Calculated properties

rhombohedral FeF₃ [R3̄c] by LDA (remark: doubtful: it relaxed to a cell whose proportions differ from the given one's by over 8%) → mean atomic volume 11 A^3/atom; vs measured: volume = 12.98 Å³/atom (diffraction)
CoNiAl₂ intermetallic [P4/mmm], at 3 GPa by PBEsol (remark: without LO-TO splitting) → highest optical phonon frequency at Γ 395 cm^-1
barium tin oxide BaSnO₂ [P4mm] by rVV10 → isotropic shear modulus μ (Hill approximation) 18.67 GPa, Young's modulus (Voigt–Reuss–Hill average) 50.12 GPa, second-order elastic constant C11 87.60 GPa, second-order elastic constant C12 83.19 GPa, second-order elastic constant C13 43.09 GPa
scandium gallium aluminum nitride ScGaAl₂N₄ [Pm], +1.5% [010] uniaxial strain by HSE06 → calculated electronic band gap 4.3 eV
Ge1 O8 Sn3 [P2], -1% [010] uniaxial strain by PBEsol → electron band mass 0.18 mₑ
Al8 B1 Ge5 [R3̄m] by PBEsol → mean atomic volume 20 A^3/atom
Cl1 Ge2 N1, ultrathin sheet, +2% in-plane biaxial strain by CHGNet 0.3.0 (machine-learned potential) (remark: doubtful: it relaxed to a cell whose proportions differ from the given one's by over 8%) → energy difference ΔE with respect to the unstrained lattice 1.612 meV/atom, average in-plane stress (tensile positive) 0.463 N/m
Eu3Pd7BC [P63/mmc] by PBE+U → net magnetic moment μ 1.8 μ_B/atom
NbWS2Se2 [Pm], -1.5% uniaxial strain along [010] by LDA → near-Fermi-level density of states (DOS, window half-width ≈ 0.4 eV) 0.390 states/eV per atom
scandium hafnium zirconium oxide Sc₄HfZrO₁₀ [Amm2], -1% (001) biaxial strain by PBEsol → maximum first-shell Sc–neighbour separation r_max 2.269 angstrom, out-of-plane strain ε⊥ for the (001) orientation 0.842 %
YAlO3 [Imma] by SevenNet-0 (machine-learned potential) (remark: without LO-TO splitting) → highest optical phonon frequency at Γ 735 cm^-1
Mo1 S1 Te1 [R3m], (0001) biaxial strain, ε∥ = +2.4%, ε⊥ = 0 by vdW-DF-cx → calculated electronic band gap 0.3 eV
Cd3 S1 Se1 Te1 [P3m1] by HSE06 → calculated electronic band gap 0.8 eV
yttrium gallium nitride YGaN₂ [P3m1] by PBEsol → calculated density 5.304 g/cm³, mean nearest-neighbor separation 2.019 angstrom, a-axis lattice constant 3.518 angstrom, lattice parameter c 5.452 angstrom, ⟨d⟩ from the Y site to its 4 NNs 2.194 angstrom
hafnium zirconium oxide Hf₃ZrO₈ [Pmm2], -1.5% (010) biaxial strain by r2SCAN+rVV10 → electron band mass 1.01 mₑ
indium scandium nitride InScN₂ [P3m1], 12% unlike-species pairs, P3m1 ordering by PBE0 → calculated electronic band gap 2.0 eV